First-principles data

SevenNet-l3i5 (machine-learned potential) predicts that the cadmium zinc sulfide Cd3Zn5S8 (space group P3m1) (+3% uniaxial strain along [1-100]) has a volume of 23 Å³/atom. EAM (force field) gives the Ni-Cu compound NiCu4 (space group R-3m) a volume of 12 Å³/atom. GGA-PBEsol predicts that AsBiCd5P2Zn (space group Amm2) (-1.5% biaxial strain in the (001) plane) has a volume of 24 Å³/atom. rigid-ion Morse (force field) predicts that pyrophanite (MnTiO3) (space group R-3) has a volume of 11 Å³/atom. Experimentally, it has a volume of 10.89 Å³/atom (diffraction). PET-OMat-S (machine-learned potential) predicts that the Hf-Zr-V compound Hf2ZrV (space group Imm2) (+0.5% biaxial strain in the (001) plane) has a volume of 21 Å³/atom. GGA-PBE predicts that the lithium tin fluoride Li2SnF6 (space group P-31m) has a volume of 11 Å³/atom. MACE-MPA-0 (machine-learned potential) predicts that N3PW (space group Amm2) has a volume of 14 Å³/atom. GGA-PBEsol predicts that the calcium zinc antimonide CaZn2Sb2 (space group P-3m1) has a volume of 25 Å³/atom. As measured, it has a volume of 25.50 Å³/atom (diffraction). PET-MAD-S 1.6 (machine-learned potential) gives the vanadium selenide V2Se5 (space group I4/mmm) (at 1.5 GPa) a volume of 33 Å³/atom. LDA predicts that In3GaTe4 (space group I422) (+1% biaxial strain in the (001) plane) has a volume of 29 Å³/atom. PET-OMat-S (machine-learned potential) gives C5GeSi6 (space group P31m) (+2% biaxial strain in the (0001) plane) a volume of 12 Å³/atom. MEAM (force field) predicts that the Fe-Co-Mn-Ni compound Fe5Co2MnNi2 (space group P4/mmm) (-2% uniaxial strain along [100]) has a volume of 12 Å³/atom. MACE-MPA-0 (machine-learned potential) predicts that the calcium hafnium tin oxide Ca2HfSnO6 (space group Pmm2) has a volume of 14 Å³/atom. PET-OMat-S (machine-learned potential) gives MnFe2Co2Ni7 (space group Pmmm) (-1% biaxial strain in the (001) plane) a volume of 11 Å³/atom. SevenNet-0 (machine-learned potential) gives PbSnOCl2 (space group Pmmn) a volume of 26 Å³/atom. GGA-PBE predicts that the Ti-Ag-Al compound TiAgAl2 (space group R3m) has a volume of 17 Å³/atom. MACE-MPA-0+D3(BJ) (machine-learned potential) gives Janus SSeSn a volume of 24 Å³/atom. r²SCAN gives WTiO4 (space group Cmmm) (+2% biaxial strain in the (010) plane) a volume of 11 Å³/atom. GGA-PBE gives HfNbTiN3 (space group P3m1) a volume of 11 Å³/atom. SevenNet-l3i5 (machine-learned potential) predicts that the barium calcium niobium oxide BaCaNb2O6 (space group P4/mmm) (at 10 GPa) has a volume of 13 Å³/atom. LDA predicts that HfZrO4 (space group Pmmn) (+0.8% biaxial strain in the (001) plane) has a volume of 11 Å³/atom. GGA-PBEsol gives B3N5Sb2 (space group R3m) (+1% uniaxial strain along [0001]) a volume of 10 Å³/atom. GGA-PBEsol gives the lead mercury sulfide Pb2Hg3S5 (space group I-4m2) (-2% biaxial strain in the (001) plane) a volume of 28 Å³/atom. PET-OMat-S (machine-learned potential) gives the magnesium mercury zinc selenide Mg2HgZnSe4 (space group Cm) a volume of 27 Å³/atom. PBE+U predicts that EuNi2Si (space group Pnma) has a volume of 16 Å³/atom. MACE-MPA-0+D3(BJ) (machine-learned potential) predicts that Ge3N4 (space group I-43d) has a volume of 12 Å³/atom. SevenNet-0 (machine-learned potential) predicts that the vanadium oxide VO2 (space group I4/mmm) has a volume of 25 Å³/atom. In the lab, VO2 (P21/c) shows a volume of 9.84 Å³/atom (diffraction). GGA-PBEsol predicts that the zirconium carbide ZrC (space group P6_3mc) (started as P63mc (form 2)) has a volume of 16 Å³/atom. Experimentally, ZrC (Fm-3m) has a volume of 12.98 Å³/atom (298 K, diffraction). vdW-DF gives GeSi3Ti2W2 (space group Pmm2) a volume of 16 Å³/atom. GGA-PBE gives B2 CoTi (space group Pm-3m) (remark: doubtful) a volume of 13 Å³/atom. PET-OMAD-S (machine-learned potential) predicts that the scandium indium oxide ScInO3 (space group R3c) (-1% biaxial strain in the (0001) plane) has a volume of 12 Å³/atom. GGA-PBEsol gives the tungsten molybdenum silicide W2MoSi6 (space group C222) (+3% uniaxial strain along [100]) a volume of 14 Å³/atom.